Simulation summary

compound, space group, case, method, remark, result, experimental value
C4H6N2O4, P-1, at 1 GPa, rVV10, -, volume 8.4 Å³ per atom, "C4H6N2O4 (P-1) at ambient pressure: volume 9.08 Å³/atom (150 K, diffraction)"
InPtSi, Pnma, -, MS2, -, density of states within about 0.4 eV of the Fermi level 0.307 states/eV per atom, -
NaBaLaBr6, P3, -1% biaxial strain in the (0001) plane, HSE06 hybrid DFT, -, "theoretical smallest direct gap 5.225 eV; energy relative to the unstrained cell 0.742 meV/atom; mean in-plane stress, positive in tension -0.383 GPa", -
YS, F-43m, -, PET-OMat-S (machine-learned potential), -, energy relative to the rocksalt structure 434.0 meV/atom, -
Fe2Au6Ni, C2/m, -, MACE-MPA-0 (machine-learned potential), -, bulk modulus 139 GPa, -
Ba2MgRhO6, Fm-3m, -, HSE06 hybrid DFT, not the ground state, largest spin moment on one atom 1.514 μB, -
S, R-3m, -, HSE06+D3(BJ), -, theoretical band gap 0.00 eV, "S (native sulfur, Fddd): band gap 2.6 eV (approximate)"
CaMgPH, P6_3mc, -, WC, -, theoretical smallest direct gap 2.314 eV, -
TiCoCuAl, F-43m, -, DFT-LDA, -, volume 12.2 Å³ per atom, -
WGa8, I4/mmm, -, DFT (PBEsol), -, density of states within about 0.2 eV of the Fermi level 0.477 states/eV per atom, -
Y2Co6Al3B, P-6m2, -, r2SCAN meta-GGA, -, energy of formation -0.28 eV per atom, -
CuTa2W5, Pm, on the lattice of TiTa2W5, r2SCAN meta-GGA, -, mean distance to the nearest neighbour 2.734 Å; mean distance from the Cu site to its 8 nearest neighbours 2.775 Å, -